Computed values

r²SCAN+D3(BJ) predicts that ZrHfS$_3$Se (Pm, #6) (ε_[001] = +2%, uniaxial) has a calculated smallest direct gap of 1.236 eV.
r²SCAN0 predicts that CaBaTe$_2$ (P4/mmm, #123) has a calculated smallest direct gap of 3.227 eV.
SCAN0 gives CuCNS (P6$_3$mc, #186) ((10$\bar{1}$0) in-plane biaxial strain of -0.5%) a calculated smallest direct gap of 4.449 eV. Experimentally, CuCNS (rhombohedral beta-CuCNS, R3m) has a smallest direct gap of 3.84 eV (film, UV-vis absorption).
r²SCAN gives Ag$_2$BeGeTe$_3$Se (P1, #1) ((001) in-plane biaxial strain of -1.5%) a calculated smallest direct gap of 0.814 eV.
HSE predicts that Al$_2$SrS$_4$ (I422, #97) has a calculated smallest direct gap of 5.018 eV.
LDA gives AlGa$_2$InO$_6$ (R$\bar{3}$, #148) (at 2.5 GPa) a calculated smallest direct gap of 2.848 eV.
HSE predicts that c-BN (ε_[001] = +1%, uniaxial) has a calculated smallest direct gap of 10.43 eV. Measurements on BN (hexagonal layered, P63/mmc) find a smallest direct gap of 6.36 eV (film, 300 K, photocurrent excitation spectroscopy).
HSE predicts that ScIn2N3 (Immm) has a calculated smallest direct gap of 2.379 eV and a hole mass (harmonic mean over directions) of 0.438 m_e.
vdW-DF3-opt1 gives AuScCa$_2$O$_6$ (Fm$\bar{3}$m, #225) a calculated smallest direct gap of 1.754 eV.
DD-RSH-CAM gives Ag$_3$SO$_4$F (P$\bar{4}$3m, #215) (ε_[110] = -3%, uniaxial) a calculated smallest direct gap of 5.968 eV.
DD-r²SCANH predicts that GaInCu$_2$O$_4$ (P2/m, #10) has a calculated smallest direct gap of 2.409 eV.
TPSSh gives 2H-GaAs ((11$\bar{2}$0) in-plane biaxial strain of -1.5%) a calculated smallest direct gap of 1.174 eV, an energy relative to the unstrained cell of 5.488 meV/atom and a mean in-plane stress, positive in tension of -2.408 GPa. Experimentally, unstrained GaAs (F-43m) has a band gap of 1.4 eV (300 K).